| Crystal | Symmetry | Case | Theory | Result | lab value |
|---|---|---|---|---|---|
| trigonal Ga5AlSb6 | P3m1, trigonal | - | PBE | D_calc 5.082 g/cm^3; average nearest-neighbor distance 2.692 Å; lattice constant a 4.403 Å; c-axis lattice parameter 21.53 Å; average Sb-site bond length (4 nearest neighbors) 2.694 Å | - |
| rhombohedral Sc3BN4 | R-3m, rhombohedral | - | PBE | D_calc 4.199 g/cm^3; average nearest-neighbor distance 2.131 Å; lattice constant a 3.071 Å; c-axis lattice parameter 29.30 Å; average B-site bond length (6 nearest neighbors) 2.010 Å | - |
| TiNbCo4 | F-43m | -1.5% biaxial strain in the (001) plane | PBE | D_calc 8.501 g/cm^3; average nearest-neighbor distance 2.456 Å; smallest first-neighbour distance of niobium 2.740 Å; longest Nb–neighbour distance in the first coordination sphere 2.880 Å; strain along the (001) plane normal 1.365 % | - |
| cubic Fe | Im-3m, cubic | - | LDA | D_calc 8.889 g/cm^3; average nearest-neighbor distance 2.384 Å; lattice constant a 2.753 Å; average Fe-site bond length (8 nearest neighbors) 2.384 Å | density 7.88 g/cm³ (bcc, 298 K), a = 2.866 Å (α) |
| cubic Ni4N | P-43m, cubic | -1% (001) biaxial strain | PBEsol | D_calc 8.018 g/cm^3; average nearest-neighbor distance 1.735 Å; smallest first-neighbour distance of nitrogen 1.735 Å; longest N–neighbour distance in the first coordination sphere 1.735 Å; strain along the (001) plane normal 1.921 % | - |
| monoclinic Co10Rh5Ni | Pm, monoclinic | - | PBEsol | D_calc 10.44 g/cm^3; average nearest-neighbor distance 2.465 Å; lattice constant a 4.395 Å; b-axis length 5.145 Å; c-axis lattice parameter 8.180 Å; β (conventional cell) 90.01 ° | - |
| rhombohedral SrMn4O8 | R-3m, rhombohedral | - | PBEsol | D_calc 4.466 g/cm^3; average nearest-neighbor distance 1.960 Å; lattice constant a 5.620 Å; c-axis lattice parameter 17.75 Å; average Sr-site bond length (6 nearest neighbors) 2.516 Å | - |
| beta′-AgZn | Pm-3m | -1.5% biaxial strain in the (001) plane | r2SCAN | D_calc 9.272 g/cm^3; average nearest-neighbor distance 2.722 Å; smallest first-neighbour distance of silver 2.722 Å; longest Ag–neighbour distance in the first coordination sphere 2.722 Å; strain along the (001) plane normal 2.847 % | - |
| tetragonal TaTiWC3 | I4mm, tetragonal | - | PBE | D_calc 11.66 g/cm^3; average nearest-neighbor distance 2.143 Å; lattice constant a 3.107 Å; c-axis lattice parameter 13.24 Å; average Ti-site bond length (6 nearest neighbors) 2.199 Å | - |
| trigonal Mg6S2Se3Te | P3m1, trigonal | - | PBEsol | D_calc 3.062 g/cm^3; average nearest-neighbor distance 2.531 Å; lattice constant a 4.190 Å; c-axis lattice parameter 20.49 Å; average Mg-site bond length (4 nearest neighbors) 2.568 Å | - |
| tetragonal Mg2SiO4 | I-42d, tetragonal | - | PBE | D_calc 2.884 g/cm^3; average nearest-neighbor distance 1.750 Å; lattice constant a 7.026 Å; c-axis lattice parameter 6.564 Å; average Mg-site bond length (4 nearest neighbors) 1.997 Å | Mg2SiO4 (forsterite, Pnma): density 3.22 g/cm³ (theoretical density) |
| rhombohedral GaInNSb | R3m, rhombohedral | - | rev-vdW-DF2 | D_calc 6.604 g/cm^3; average nearest-neighbor distance 2.236 Å; lattice constant a 3.213 Å; c-axis lattice parameter 27.03 Å; average distance from the In site to its first coordination shell 2.280 Å | - |
| rock-salt HfC | - | -0.8% (001) biaxial strain | PBE | D_calc 12.77 g/cm^3; average nearest-neighbor distance 2.305 Å; smallest first-neighbour distance of hafnium 2.305 Å; longest Hf–neighbour distance in the first coordination sphere 2.332 Å; strain along the (001) plane normal 0.351 % | unstrained HfC (cubic, Fm-3m): density 12.7 g/cm³ |
| trigonal ordered SnS1.5Se0.5 | P3m1, trigonal | - | PBE+D3(BJ) | D_calc 4.901 g/cm^3; average nearest-neighbor distance 2.612 Å; lattice constant a 3.712 Å; c-axis lattice parameter 11.72 Å; average Sn-site bond length (6 nearest neighbors) 2.620 Å | - |
| TaReS2Se2 | R3m | - | PBE+D3(BJ) | D_calc 8.704 g/cm^3; average nearest-neighbor distance 2.468 Å; lattice constant a 3.325 Å; c-axis lattice parameter 35.23 Å; average Ta-site bond length (6 nearest neighbors) 2.520 Å | - |
| orthorhombic Nb2Se5 | Pmm2, orthorhombic | - | PBEsol | D_calc 5.407 g/cm^3; average nearest-neighbor distance 2.455 Å; lattice constant a 4.869 Å; b-axis length 9.265 Å; c-axis lattice parameter 7.906 Å; average distance from the Se site to its first coordination shell 2.512 Å | - |
| orthorhombic PdAuIn4Sb4 | C222, orthorhombic | - | PBEsol | D_calc 8.526 g/cm^3; average nearest-neighbor distance 2.790 Å; lattice constant a 6.366 Å; b-axis length 11.83 Å; c-axis lattice parameter 6.465 Å; average In-site bond length (4 nearest neighbors) 2.939 Å | - |
| Cu3Au-type PdCu3 | - | -4.5% (001) biaxial strain | PBEsol | D_calc 10.45 g/cm^3; average nearest-neighbor distance 2.469 Å; smallest first-neighbour distance of palladium 2.469 Å; longest Pd–neighbour distance in the first coordination sphere 2.607 Å; strain along the (001) plane normal 5.946 % | - |
| monoclinic ScAlTa2O8 | P2, monoclinic | - | r2SCAN | D_calc 7.141 g/cm^3; average nearest-neighbor distance 1.928 Å; lattice constant a 4.657 Å; b-axis length 5.599 Å; c-axis lattice parameter 5.010 Å; β (conventional cell) 90.09 ° | - |
| B2 MgLi | Pm-3m | - | r2SCAN | D_calc 1.295 g/cm^3; average nearest-neighbor distance 2.963 Å; lattice constant a 3.422 Å; average Li-site bond length (8 nearest neighbors) 2.963 Å | - |
| A15 Nb3Pt | Pm-3n | -2% uniaxial strain along [110] | PBEsol | D_calc 11.75 g/cm^3; average nearest-neighbor distance 2.624 Å; smallest first-neighbour distance of niobium 2.550 Å; longest Nb–neighbour distance in the first coordination sphere 3.170 Å; mean lateral strain ε_lat 0.701 % | unstrained Nb3Pt (Pm-3n): density 11.5 g/cm³ |
| trigonal In6PAs5 | P3m1, trigonal | - | PBEsol | D_calc 5.463 g/cm^3; average nearest-neighbor distance 2.612 Å; lattice constant a 4.280 Å; c-axis lattice parameter 20.97 Å; average In-site bond length (4 nearest neighbors) 2.621 Å | - |
| hexagonal Zr2VC | P6_3/mmc, hexagonal | - | PBEsol | D_calc 6.394 g/cm^3; average nearest-neighbor distance 2.439 Å; lattice constant a 3.208 Å; c-axis lattice parameter 14.30 Å; average V-site bond length (12 nearest neighbors) 3.058 Å | - |
| rock-salt SnTe | Fm-3m, cubic | - | PBEsol | D_calc 6.569 g/cm^3; average nearest-neighbor distance 3.146 Å; lattice constant a 6.292 Å; average Sn-site bond length (6 nearest neighbors) 3.146 Å | density 6.43 g/cm³ (NaCl type), a = 6.314 Å |
| monoclinic PbPt3S4Se4 | P2/m, monoclinic | - | rVV10 | D_calc 7.852 g/cm^3; average nearest-neighbor distance 2.539 Å; lattice constant a 6.570 Å; b-axis length 3.769 Å; c-axis lattice parameter 10.56 Å; β (conventional cell) 90.96 ° | - |
| rhombohedral PbGe3SSe3 | R3m, rhombohedral | - | PBE | D_calc 5.921 g/cm^3; average nearest-neighbor distance 2.740 Å; lattice constant a 4.029 Å; c-axis lattice parameter 41.54 Å; average Pb-site bond length (6 nearest neighbors) 3.111 Å | - |
| trigonal MgAl2 | P-3m1, trigonal | - | PBEsol | D_calc 2.395 g/cm^3; average nearest-neighbor distance 2.871 Å; lattice constant a 2.961 Å; c-axis lattice parameter 7.146 Å; average Mg-site bond length (12 nearest neighbors) 2.974 Å | - |
| hexagonal SnO2 | P6_222, hexagonal | - | PBE | D_calc 3.604 g/cm^3; average nearest-neighbor distance 1.948 Å; lattice constant a 6.022 Å; c-axis lattice parameter 6.633 Å; average Sn-site bond length (4 nearest neighbors) 1.948 Å | SnO2 (cassiterite, P42/mnm): density 6.992 g/cm³ (299 K, X-ray diffraction) |
| cubic TlI | Fm-3m, cubic | +1% (001) biaxial strain | PBE | D_calc 5.978 g/cm^3; average nearest-neighbor distance 3.553 Å; smallest first-neighbour distance of thallium 3.553 Å; longest Tl–neighbour distance in the first coordination sphere 3.599 Å; strain along the (001) plane normal -0.269 % | unstrained TlI (yellow rhombic, Cmcm): density 7.1 g/cm³ |
| trigonal Co4Ag3Al7 | P3m1, trigonal | - | PBE | D_calc 6.114 g/cm^3; average nearest-neighbor distance 2.536 Å; lattice constant a 2.825 Å; c-axis lattice parameter 29.40 Å; average Ag-site bond length (12 nearest neighbors) 2.836 Å | - |
| Co3S4 | Fd-3m | +0.75% uniaxial strain along [001] | PBEsol | D_calc 5.280 g/cm^3; average nearest-neighbor distance 2.131 Å; smallest first-neighbour distance of cobalt 2.093 Å; longest Co–neighbour distance in the first coordination sphere 2.230 Å; mean lateral strain ε_lat -0.260 % | unstrained Co3S4 (linnaeite, spinel type, Fd-3m): density 4.8772 g/cm³ (298 K, X-ray diffraction) |
| Na2TaNbO6 | Pm | - | PBEsol | D_calc 5.601 g/cm^3; average nearest-neighbor distance 2.047 Å; lattice constant a 3.971 Å; b-axis length 3.931 Å; c-axis lattice parameter 7.898 Å; β (conventional cell) 90.25 ° | - |